Calculated properties

Crystal	Symmetry	Case	Functional	Result	experiment
Pb2ScNbO6	Amm2	+0.5% uniaxial strain along [100]	DFT (PBEsol)	lattice constant a 8.073 Å; lattice constant b 5.785 Å; lattice constant c 5.884 Å; density 7.835 g/cm³; mean distance to the nearest neighbour 2.032 Å; shortest distance from Nb to its first shell of neighbours 1.865 Å	-
monoclinic TaVO5	Pm	at p = 5 GPa	DFT (PBE)	lattice constant a 3.778 Å; lattice constant b 3.623 Å; lattice constant c 6.295 Å; density 6.059 g/cm³; mean distance to the nearest neighbour 1.828 Å; shortest distance from V to its first shell of neighbours 1.669 Å	-
trigonal Sc2GaAlN4	P3m1	+0.8% isotropic strain within the (0001) plane	DFT (PBEsol)	lattice constant a 3.343 Å; lattice constant c 20.85 Å; density 3.993 g/cm³; mean distance to the nearest neighbour 1.976 Å; shortest distance from N to its first shell of neighbours 1.872 Å; longest distance from N to its first shell of neighbours 2.131 Å	-
hexagonal SnWS4	P-6m2	at p = 1 GPa	PBE+D3(BJ)	lattice constant a 3.348 Å; lattice constant c 11.77 Å; density 6.259 g/cm³; mean distance to the nearest neighbour 2.495 Å; mean distance from the Sn site to its 6 nearest neighbours 2.537 Å	-
tetragonal NbZrCrN3	I4mm	+0.5% isotropic strain within the (001) plane	DFT (PBE)	lattice constant a 3.158 Å; lattice constant c 13.15 Å; density 7.044 g/cm³; mean distance to the nearest neighbour 2.089 Å; shortest distance from Zr to its first shell of neighbours 2.118 Å; longest distance from Zr to its first shell of neighbours 2.317 Å	-
HfTiAs2Br2	-	freestanding sheet	DFT (PBE)	lattice constant a 3.719 Å; lattice constant b 6.440 Å; mean distance to the nearest neighbour 2.610 Å; height between the outermost atoms 3.251 Å; shortest distance from Hf to its first shell of neighbours 2.602 Å; longest distance from Hf to its first shell of neighbours 2.830 Å	-
aurivilliusite (Hg2OI)	-	-	PBE+D3(BJ)	lattice constant a 17.92 Å; lattice constant b 7.041 Å; lattice constant c 6.662 Å; density 8.763 g/cm³; mean distance to the nearest neighbour 2.384 Å; β of the conventional cell 101.2 °	a = 17.603, b = 6.981, c = 6.701 Å (crystal structure determination, on the paper's own axes)
Sr2HfTiO6	Pmm2	+1% uniaxial strain along [010]	DFT (PBEsol)	lattice constant a 4.002 Å; lattice constant b 8.012 Å; lattice constant c 4.046 Å; density 6.369 g/cm³; mean distance to the nearest neighbour 2.091 Å; shortest distance from O to its first shell of neighbours 1.842 Å	-
Ca4CI4	I4/mmm	at 3 GPa	r2SCAN meta-GGA	lattice constant a 5.291 Å; lattice constant c 17.87 Å; density 4.514 g/cm³; mean distance to the nearest neighbour 2.882 Å; shortest distance from I to its first shell of neighbours 3.228 Å; longest distance from I to its first shell of neighbours 3.265 Å	-
tetragonal Mn3Co3Sn2	P-4m2	-0.8% isotropic strain within the (001) plane	DFT (PBEsol)	lattice constant a 3.695 Å; lattice constant c 7.763 Å; density 9.073 g/cm³; mean distance to the nearest neighbour 2.613 Å; shortest distance from Sn to its first shell of neighbours 2.613 Å; longest distance from Sn to its first shell of neighbours 2.712 Å	-
rhombohedral HfNbC2	R-3m	-	DFT (PBE)	lattice constant a 3.222 Å; lattice constant c 15.84 Å; density 10.33 g/cm³; mean distance to the nearest neighbour 2.268 Å	-
orthorhombic GeSi2O6	C222	+1.6% isotropic strain within the (010) plane	DFT (PBEsol)	lattice constant a 5.255 Å; lattice constant b 8.896 Å; lattice constant c 5.786 Å; density 2.760 g/cm³; mean distance to the nearest neighbour 1.646 Å; shortest distance from Si to its first shell of neighbours 1.632 Å	-